Calculated properties

We ran PBE on the (0001) GaP surface (space group R-3m, #166) (film thickness 6.4 Å) and found that its VBM depth below vacuum is 4.9 eV. In experiments on GaP (F-43m), the ionisation energy is 5.86 eV.
When As$_\text{Se}$ in ordered WS$_{1.5}$Se$_{0.5}$ (space group P3m1, #156) (1 of 4 replaced) is calculated with PBE+D3(BJ), the lattice parameter along the a axis is 3.188 angstrom, the cell length c is 12.17 angstrom, the avg. dopant–NN distance (3 neighbors) is 2.550 angstrom and the per-atom volume change ΔV/V$_0$ is -0.583 %.
When a neutral Ge-on-Si antisite (site 1 of 13) in GeSi13 (space group Cm) (42-atom cell) is calculated with PBE, the calculated maximum bandgap in the neighbourhood of the Fermi energy is 0.593 eV and the calculated HOMO-LUMO energy gap ΔE$_{HL}$ is 0.593 eV.
We ran LDA on the (001) C38-type MnAlGe surface (film thickness 17.5 Å) and found that its magnetic moment per atom is 0.6 μB/atom.
We ran r2SCAN+rVV10 on a 2D form of Ge$_2$Sb$_4$Se$_3$Te$_5$ (space group Cm, #8) (2-layer slab) (remark: doubtful: the gap is so narrow that the bands may be crossed or inverted) and found that its calculated VBM–CBM gap is 0.1 eV.
When the (100) ordered InP$_{0.6}$Sb$_{0.4}$ surface (space group Imm2, #44) (film thickness 6.5 Å) is calculated with PBEsol+D3(BJ) (remark: doubtful: it includes the strain energy of another functional's geometry), the surface energy is 0.8 J m⁻².
We ran LDA on neutral Rb$_\text{Cs}$ in CsRbSnI$_6$ (space group F-43m, #216) (36-atom cell, chemical potentials of the pure elements) (remark: doubtful: it includes the strain energy of another functional's geometry) and found that its defect formation energy is 0.4 eV.
We ran PBEsol on neutral Cr$_\text{Cu}$ in CuCrO$_2$ (space group C2/m, #12) (supercell of 32 atoms) and found that its mean outward displacement of first-shell atoms from the defect site is 0.064 angstrom and its largest displacement of a host atom is 0.074 angstrom.
When PaSb$_2$ (space group P4/nmm, #129) is calculated with MACE-MPA-0 (machine-learned potential), the cell volume per atom is 27 Å³/atom.
We ran revPBE+D3(BJ) on ordered AlAs$_{0.25}$P$_{0.75}$ (space group P-43m, #215) and found that its hole effective mass (harmonic mean over directions) is 0.334 m₀, its modulus of rigidity (Hill average) is 45.47 GPa, its E$_{VRH}$ is 116.4 GPa, its ω$_{max}$(Γ) of the simulation cell is 443.2 1/cm, its ΔH$_{mix}$ relative to AlP (F-43m) and AlAs (F-43m) is 5.165 meV/atom and its Poisson's ratio from the Hill-averaged bulk and shear moduli is 0.280.
We ran MACE-MPA-0 (machine-learned potential) on Hf$_5$Zr$_2$N$_7$ (space group C2/m, #12) and found that its B$_0$ is 268 GPa.
We ran rVV10 on a 2D form of SnCuO$_2$ (space group Cm, #8) (1-layer slab) and found that its E$_{vac}$ − E$_F$ is 4.5 eV.
We ran PBE+D4 on ordered In$_{0.75}$Ga$_{0.25}$Se (space group Cm, #8) and found that its electron band mass is 0.07 m₀.
We ran PBE on YCl$_3$ (space group P6$_3$/m, #176) and found that its ΔE$_f$ is -2.3 eV atom⁻¹. Measurements on YCl3 (monoclinic, C2/m) find a formation enthalpy of -1000 kJ/mol (298 K).
When the (010) TaNbAsP surface (space group Imm2, #44) (film thickness 6.8 Å) is calculated with PBE, the E$_{vac}$ − E$_F$ is 4.7 eV.
When rock-salt YBi is calculated with PBE, the lattice parameter along the a axis is 6.332 angstrom, the density ρ is 7.794 g/cm³, the mean nearest-neighbour (NN) spacing is 3.166 angstrom and the average distance between Bi and its 6 nearest neighbours is 3.166 angstrom. Experiment gives it a = 6.261 Å.
When Nb$_2$VSnO$_8$ (space group Imm2, #44) is calculated with LDA, the DOS near E$_F$ (about ±0.4 eV) is 0.438 states/eV per atom, the spin polarization P close to the Fermi level is 39.87 % and the largest single-site spin moment (m$_{max}$) is 1.682 μ_B.
When In$_\text{Pt}$ in a sheet of PtTe$_2$ (with 14.3% indium) is calculated with PBEsol, the E$_{vac}$ − E$_F$ is 4.9 eV.
We ran PBE on Cu₄Zn₂ZrGeS₈ (space group Amm2, no. 38) and found that its electron band mass is 0.19 m₀.
When the (110) surface of CdO (space group Fm-3m) (9.9 Å film) is calculated with PBEsol, the surface energy is 1.4 J m⁻². Experiment gives CdO (Fm-3m) a mean surface energy of 0.5 J/m² (rough surface enthalpy from heat of dissolution of powder, heat of solution calorimetry).
We ran PBE on the (11-20) CoAgAs$_4$ surface (space group R-3m, #166) (film thickness 8.4 Å) and found that its E$_{vac}$ − E$_F$ is 4.6 eV.
We ran HSE06+D3(BJ) on Ca$_8$Bi$_4$SO (space group Cmmm, #65) (remark: doubtful: it includes the strain energy of another functional's geometry) and found that its ΔH$_{mix}$ relative to Ca$_4$Bi$_2$O (I4/mmm) and Ca$_4$Bi$_2$S (I4/mmm) is -18.39 meV/atom.
We ran PBE on L12 LaSn$_3$ (remark: doubtful) and found that its mean Fermi speed is 5.940 10⁵ m/s.
We ran SevenNet-0 (machine-learned potential) on CdZn5O6 (space group P3m1) and found that its modulus of rigidity (Hill average) is 32.79 GPa, its E$_{VRH}$ is 90.40 GPa, its C$_{11}$ is 166.6 GPa, its C$_{12}$ is 102.4 GPa, its C$_{13}$ is 93.62 GPa and its C$_{33}$ is 204.4 GPa.
When FeNiB$_2$ (space group Pmn2$_1$, #31) is calculated with MACE-MPA-0 (machine-learned potential), the cell volume per atom is 8 Å³/atom.
We ran r2SCAN on the (001) NaSb surface (space group P2$_1$/c, #14) (film thickness 11.0 Å) and found that its VBM depth below vacuum is 3.6 eV.
We ran PBE on ZnNi$_2$O$_4$ spinel and found that its ΔE$_f$ is -1.0 eV atom⁻¹.
We ran vdW-DF-C09 on neutral v$_\text{Se}$ (site 2 of 2) in IrSeTe (space group R3, #146) (supercell of 24 atoms) and found that its DOS near E$_F$ (about ±0.4 eV) is 0.567 states/eV per atom.
We ran PBE on a (100)-oriented slab of Hf$_2$Pd (thickness ~8 Å, Hg replacing the outermost Pd atoms) and found that its calculated VBM–CBM gap is 0.0 eV.
When HfIrSi$_2$ (space group Pmn2$_1$, #31) is calculated with revPBE, the DOS near E$_F$ (about ±0.2 eV) is 0.396 states/eV per atom.
When the (100) InGaSTe surface (space group Pmn2$_1$, #31) (film thickness 6.1 Å) is calculated with PBEsol, the surface energy is 0.5 J m⁻².
When GeSn2N4 (space group P21/m) is calculated with r2SCAN (remark: doubtful: two programs disagree under PBEsol), the hole effective mass (harmonic mean over directions) is 4.771 m₀.